Computed values

BiAsFeAlO₆ [R3] was studied in PBEsol0, where its theoretical band gap equals 3.74 eV.
Experimentally, bulk Ge2SSe (alloy, Pnma) has a band gap of 1.38 eV (polarised absorption and photoreflectance). Within HSE06@PBE, a sheet of Ge2SSe [Pmc21] (3 layers) is found to have a theoretical band gap of 1.40 eV.
Within HSE06, ordered Sc₀.₅In₀.₂₅Ga₀.₂₅N(010) [P2₁/m] (7.9 Å thin film) is found to have a theoretical band gap of 1.62 eV.
ordered Ta₂.₅Nb₁.₅CN [Pm] was studied in r2SCAN, where its theoretical band gap equals 0.00 eV.
When bulk In (phase not stated) is measured, the band gap is 0 eV (a metal, no gap). The (001) surface of In [Im-3m] (11.2 Å film) was studied in r2SCAN+D4, where its theoretical band gap equals 0.00 eV.
A 2D form of GeSb₂S₂Te₂ [R3m] (1 monolayer) was studied in HSE06, where its theoretical band gap equals 1.17 eV.
In the lab, AgAlS2 (I-42d) shows a band gap of 3.13 eV (single crystal, room-temperature gap). Within PBEsol, AgAlS2 [P3m1] is found to have a theoretical band gap of 1.79 eV.
In the lab, bulk Ba2YTaO6 (Fm-3m) shows a band gap of 4.6 eV (powder, diffuse reflectance). double perovskite barium yttrium tantalate(110) [Fm3̄m] (6.0 Å thin film) was studied in PBE0@PBE, where its theoretical band gap equals 4.32 eV.
Within r2SCAN, Nb₅VN₆ [P6̄] is found to have a theoretical band gap of 0.00 eV.
Within HSE06@PBE, LuAlO₃ (lutetium orthoaluminate) [R3c] is found to have a theoretical band gap of 7.04 eV.
In experiments on bulk ZnSe0.5Te0.5 (alloy, F-43m), the band gap is 2.12 eV. ordered ZnSe₀.₅Te₀.₅(112̄0) [R3m] (6.3 Å thin film) was studied in PBE0@PBE, where its theoretical band gap equals 3.28 eV.
Within HSE06, ordered AlAs₀.₅Sb₀.₅ [P3m1] is found to have a theoretical band gap of 1.01 eV.
Within HSE06, a 2D form of TiSeS is found to have a theoretical band gap of 1.14 eV.
Within r2SCAN, Hf₂CoNi₃Si₄(010) [Cm] (5.6 Å thin film) is found to have a theoretical band gap of 0.00 eV.
Within HSE06, InGaAlAs₃(112̄0) [P3m1] (8.3 Å thin film) is found to have a theoretical band gap of 1.81 eV.
YScIn₂N₄(112̄0) [R3̄m] (8.3 Å thin film) was studied in HSEsol, where its theoretical band gap equals 0.87 eV.